Task: estimate the HSE06 result for monoclinic Au3Sn4 intermetallic in C2/m, no. 12.
Answer: volume 24.0 A^3/atom

Q: What does WC give for orthorhombic Be1 Cd1 S1 Se1 in Pmm2, no. 25?
A: The calculated band gap is 1.39 eV.

Task: estimate the HSE06 result for monoclinic ScVO4 (scandium vanadate) in P2/c, no. 13.
Answer: calculated Eg^dir 3.582 eV
Experiment gives ScVO4 (I41/amd) an optical gap of 3.49 eV (77 K, lowest band of the luminescence excitation spectrum).

Task: estimate the LDA result for monoclinic Ga6 In1 P4 Sb3 in Cm, no. 8 (remark: doubtful: it includes the strain energy of another functional's geometry).
Answer: formation energy per atom -0.20 eV per atom